DFT results

With DFT-PBEsol, we obtain for fcc Ag (uniaxially strained by +3% along [110], zero transverse strain) a density of electronic states g(E) within roughly 0.2 eV on either side of the Fermi level of 0.270 states/eV per atom, a mean Fermi velocity ⟨v<sub>F</sub>⟩ of 14.01 10⁵ m/s and a uniaxial normal stress (compression negative) of 3.769 GPa.
With DFT-PBE, we obtain for GeGaSbTe<sub>4</sub> [I-4m2, tetragonal] (remark: doubtful) a density of electronic states g(E) within roughly 0.2 eV on either side of the Fermi level of 0.370 states/eV per atom.
With DFT-PBE, we obtain for NbO<sub>2</sub> [I4<sub>1</sub>/amd, tetragonal] (with the lattice vectors of TiO<sub>2</sub>) a density of electronic states g(E) within roughly 0.2 eV on either side of the Fermi level of 0.264 states/eV per atom.
Calculations on Co3PtSi4 [R3] with DFT-PBE yield a density of electronic states g(E) within roughly 0.2 eV on either side of the Fermi level of 0.431 states/eV per atom.
Calculations on NbN [Fm-3m] (on the lattice of ZrN) with DFT-PBE yield a density of electronic states g(E) within roughly 0.2 eV on either side of the Fermi level of 0.553 states/eV per atom, a mean Fermi velocity ⟨v<sub>F</sub>⟩ of 7.462 10⁵ m/s, a polycrystalline shear modulus in the Voigt-Reuss-Hill approximation of 84.27 GPa, a modulus of elasticity (Hill average) of 217.8 GPa, a single-crystal elastic constant C11 of 339.5 GPa and a single-crystal elastic constant C12 of 92.14 GPa. Experimentally, unstrained NbN (Fm-3m) has a shear modulus of 165 GPa (Voigt average of elastic constants measured by neutron scattering), a Young's modulus of 400 GPa (sound velocity), a C11 of 608 GPa (295 K, neutron scattering) and a C12 of 134 GPa (295 K, neutron scattering).
Calculations on GaAlNAs [P3m1, trigonal] (with the lattice vectors of GaAlNP) with DFT (LDA) yield a density of electronic states g(E) within roughly 0.2 eV on either side of the Fermi level of 0.100 states/eV per atom.
With DFT-PBE, we obtain for RuFe [Cmmm, orthorhombic] a density of electronic states g(E) within roughly 0.2 eV on either side of the Fermi level of 1.278 states/eV per atom, a mean Fermi velocity ⟨v<sub>F</sub>⟩ of 3.622 10⁵ m/s, a spin polarization near the Fermi level of 5.86 % and a maximum local spin moment of 2.652 Bohr magnetons.
With LDA (VWN), we obtain for TaVN<sub>2</sub> [Pmm2, orthorhombic] a density of electronic states g(E) within roughly 0.2 eV on either side of the Fermi level of 0.107 states/eV per atom.
With PBE+SOC, we obtain for CuRu<sub>3</sub>Al<sub>2</sub> [P-3m1, trigonal] (with the lattice vectors of NbRu<sub>3</sub>Al<sub>2</sub>) a density of electronic states g(E) within roughly 0.2 eV on either side of the Fermi level of 1.236 states/eV per atom.
Calculations on TaWS<sub>4</sub> [P-6m2, hexagonal] with optB88-vdW yield a density of electronic states g(E) within roughly 0.2 eV on either side of the Fermi level of 0.398 states/eV per atom.
Calculations on TaPtSe<sub>2</sub>Te<sub>2</sub> [Pm, monoclinic] with DFT (LDA) yield a density of electronic states g(E) within roughly 0.2 eV on either side of the Fermi level of 0.589 states/eV per atom.
Calculations on hcp Cu (+2% isotropic strain within the (0001) plane) with DFT (LDA) yield a density of electronic states g(E) within roughly 0.2 eV on either side of the Fermi level of 0.314 states/eV per atom, a mean Fermi velocity ⟨v<sub>F</sub>⟩ of 10.09 10⁵ m/s and an average in-plane stress (tensile positive) of 6.071 GPa.
Calculations on EuCd2Ag3 [Cmmm] (on the lattice of EuAg3Au2) with DFT-PBEsol (remark: doubtful) yield a density of electronic states g(E) within roughly 0.2 eV on either side of the Fermi level of 0.861 states/eV per atom and a spin polarization near the Fermi level of 48.89 %.
Calculations on CeB6 [Pm-3m] (+1% uniaxial strain along [111], other dimensions held) with DFT (LDA) (remark: doubtful) yield a density of electronic states g(E) within roughly 0.2 eV on either side of the Fermi level of 0.783 states/eV per atom and a spin polarization near the Fermi level of 63.01 %.
With DFT (LDA), we obtain for Ti<sub>2</sub>CN [Pmm2, orthorhombic] (+2.4% isotropic strain within the (100) plane) a density of electronic states g(E) within roughly 0.2 eV on either side of the Fermi level of 0.771 states/eV per atom and a mean Fermi velocity ⟨v<sub>F</sub>⟩ of 2.135 10⁵ m/s.
With DFT (LDA), we obtain for hcp Ru [P63/mmc] (-1% biaxial strain in the (0001) plane) a density of electronic states g(E) within roughly 0.2 eV on either side of the Fermi level of 0.780 states/eV per atom, a mean Fermi velocity ⟨v<sub>F</sub>⟩ of 6.725 10⁵ m/s, an energy relative to the unstrained structure of 6.550 meV/atom and an average in-plane stress (tensile positive) of -8.120 GPa.